{"formula": "SnAu2Sr", "sg": "R-3m", "xc": "SCAN", "volume [Å³ per atom]": 25.2}
{"formula": "Ba3SrCa4Sb4", "sg": "Amm2", "xc": "PET-OMat-S (machine-learned potential)", "volume [Å³ per atom]": 37.5}
{"formula": "ditantalum pentoxide (Ta2O5)", "sg": "Pmmn", "xc": "GAM", "volume [Å³ per atom]": 14.2, "experiment": "Ta2O5 (Pmmm): volume 12.73 Å³/atom (diffraction)"}
{"formula": "VLiSeS2", "sg": "Cm", "xc": "MACE-MPA-0 (machine-learned potential)", "remark": "doubtful: it relaxed to a cell whose proportions differ from the given one's by over 8%", "volume [Å³ per atom]": 24.2}
{"formula": "cobalt monoboride (CoB)", "sg": "Pnma", "xc": "r2SCAN+rVV10", "volume [Å³ per atom]": 7.5, "experiment": "volume 7.86 Å³/atom (diffraction)"}
{"formula": "Cu2ZnI4", "sg": "I-42m", "xc": "DFT (PBEsol)", "volume [Å³ per atom]": 29.8}
{"formula": "Ag2Y3", "sg": "Cmmm", "xc": "SOGGA", "volume [Å³ per atom]": 25.2}
{"formula": "Zn2LiNaRb2Se4", "sg": "C222", "xc": "optB88-vdW", "volume [Å³ per atom]": 26.0}
{"formula": "AlGa2ZnCa", "sg": "F222", "xc": "DFT-LDA", "volume [Å³ per atom]": 18.0}
{"formula": "AuPt2", "sg": "I4/mmm", "xc": "EAM (force field)", "volume [Å³ per atom]": 15.8}
{"formula": "Fe2CaSi2", "sg": "I4/mmm", "case": "uniaxial strain ∥ [100]: +2%", "xc": "PET-OMat-S (machine-learned potential)", "volume [Å³ per atom]": 15.5}
{"formula": "Ag2La2O5", "sg": "C2/m", "case": "under biaxial strain of -1.5% in the (100) plane", "xc": "r2SCAN+D4", "volume [Å³ per atom]": 14.8}
{"formula": "Sr2Ir3Cu", "sg": "R-3m", "xc": "PET-OMat-S (machine-learned potential)", "volume [Å³ per atom]": 19.1}
{"formula": "Hg8S6TeSe", "sg": "Pm", "xc": "vdW-DF3-opt1", "volume [Å³ per atom]": 27.4}
{"formula": "CaScCo2Pb2", "sg": "P-3m1", "xc": "HSE06 hybrid DFT", "volume [Å³ per atom]": 20.8}
{"formula": "ZrTi3Ta4Si4", "sg": "Amm2", "xc": "PET-OMAD-S (machine-learned potential)", "volume [Å³ per atom]": 16.7}
{"formula": "LuO2", "sg": "P-1", "xc": "optB88-vdW", "volume [Å³ per atom]": 12.6}
{"formula": "ordered Ba0.75Ca0.25Te", "sg": "Cmmm", "xc": "PBEsol+D3(BJ)-ATM", "volume [Å³ per atom]": 37.6}
{"formula": "CsMg4Sb3", "sg": "P4/mmm", "xc": "DFT (PBEsol)", "volume [Å³ per atom]": 31.2}
{"formula": "GaAl3V4Zr4", "sg": "Amm2", "xc": "SOGGA11", "volume [Å³ per atom]": 18.3}
{"formula": "ZnGa2SiAs3P", "sg": "Cm", "xc": "HISS", "volume [Å³ per atom]": 21.2}
{"formula": "InGeAsS", "sg": "P3m1", "xc": "rev-vdW-DF2", "volume [Å³ per atom]": 25.3}
{"formula": "CdScCsF6", "sg": "P312", "xc": "DFT-LDA", "volume [Å³ per atom]": 18.8}
{"formula": "SnCs2H6", "sg": "P-3m1", "xc": "DFT (PBEsol)", "volume [Å³ per atom]": 17.1}